DFT results

Crystal & Space group & System & Functional & Remark & Highest Γ-point phonon frequency [1/cm] & experimental value \\
\hline
SrHfSe3 & P4mm & - & SevenNet-l3i5+D3(BJ) (machine-learned potential) & without LO-TO splitting & 243 & - \\
2H-CuInO2 & P63/mmc & +3.6% shear strain between [11-20] and [0001] & r²SCAN & without LO-TO splitting & 722 & unstrained CuInO2 (3-layer polytype, R-3m): highest zone-centre phonon = 678 cm⁻¹ (powder, Raman) \\
Y$_{3}$In$_{2}$BN$_{6}$ & P4mm, #99 & - & PET-OMAD-S (machine-learned potential) & without LO-TO splitting & 1086 & - \\
rutile ZnF2 & P42/mnm & at 2.5 GPa & PET-OMAD-S+D3(BJ) (machine-learned potential) & without LO-TO splitting & 532 & ZnF2 (rutile, P42/mnm) at ambient pressure: highest zone-centre phonon = 522 cm⁻¹ (B2g Raman) \\
zinc-blende CdS & F-43m & - & PET-OMat-S (machine-learned potential) & without LO-TO splitting & 217 & CdS (F-43m): highest zone-centre phonon = 246 cm⁻¹ (film, 4.1 nm, 100 K, in situ resonant Raman) \\
AlIn$_{2}$GaAs$_{4}$ & P$\bar{4}$2m, #111 & -0.8% uniaxial strain along [001] & r²SCAN & without LO-TO splitting & 340 & - \\
CsCl-type CoSi & Pm$\bar{3}$m, #221 & +3.6% biaxial strain in the (111) plane & PET-OMat-S (machine-learned potential) & without LO-TO splitting & 325 & unstrained CoSi (P213): highest zone-centre phonon = 420 cm⁻¹ (single crystal, infrared reflectivity) \\
In6AlSb7 & R3 & - & SevenNet-l3i5 (machine-learned potential) & without LO-TO splitting & 257 & - \\
wurtzite InN & - & - & SevenNet-l3i5 (machine-learned potential) & without LO-TO splitting & 554 & InN (F-43m): highest zone-centre phonon = 457 cm⁻¹ (film, Raman scattering) \\
Pb2ZrTiO6 & Pmm2 & - & r²SCAN & without LO-TO splitting & 729 & - \\
BaSrO2 & R-3m & -4.5% biaxial strain in the (0001) plane & r²SCAN & without LO-TO splitting & 452 & - \\
AuBi$_{2}$Sb$_{2}$ & Aea2, #41 & - & MACE-MPA-0 (machine-learned potential) & without LO-TO splitting & 107 & - \\
ZrTaN$_{2}$ & P$\bar{3}$m1, #164 & - & PBEsol & without LO-TO splitting & 514 & - \\
cubic SrTiO3 & Pm-3m & - & PBEsol & without LO-TO splitting & 535 & highest zone-centre phonon = 546 cm⁻¹ (cubic perovskite, earlier experimental reports) \\
HfWSi$_{4}$ & Amm2, #38 & - & PET-OMat-S (machine-learned potential) & without LO-TO splitting & 399 & - \\
Zr$_{2}$As$_{3}$PS$_{12}$ & Pm, #6 & +1.5% shear strain between [001] and [010] & PBE & without LO-TO splitting & 607 & - \\
SiGe$_{3}$ & Cmcm, #63 & - & LDA & without LO-TO splitting & 397 & - \\
Ge5Si3 & P3m1 & +1% biaxial strain in the (0001) plane & GFN1-xTB (tight binding) & without LO-TO splitting & 320 & - \\
NaLiNb2O6 & R3 & at 8 GPa & PBEsol & without LO-TO splitting & 923 & - \\
ZrGeO$_{4}$ & P$\bar{4}$m2, #115 & - & rigid-ion Morse (force field) & without LO-TO splitting & 1000 & ZrGeO4 (I41/a): highest zone-centre phonon = 802 cm⁻¹ (powder, Raman spectroscopy) \\
Si2GeSn & P-4m2 & -2% biaxial strain in the (001) plane & LDA & without LO-TO splitting & 393 & - \\
SiGe & R$\bar{3}$m, #166 & +1% biaxial strain in the (0001) plane, other dimensions held & Tersoff (force field) & without LO-TO splitting & 494 & Si0.5Ge0.5 (diamond-type random alloy, Fd-3m): highest zone-centre phonon = 490 cm⁻¹ (film, 300 K, Raman scattering) \\
InTe & P$\bar{6}$m2, #187 & on the lattice of InSe & PET-MAD-S 1.6+D3(BJ) (machine-learned potential) & without LO-TO splitting & 246 & - \\
LaAgSeTe & P2$_{1}$/c, #14 & - & PBE & without LO-TO splitting & 165 & - \\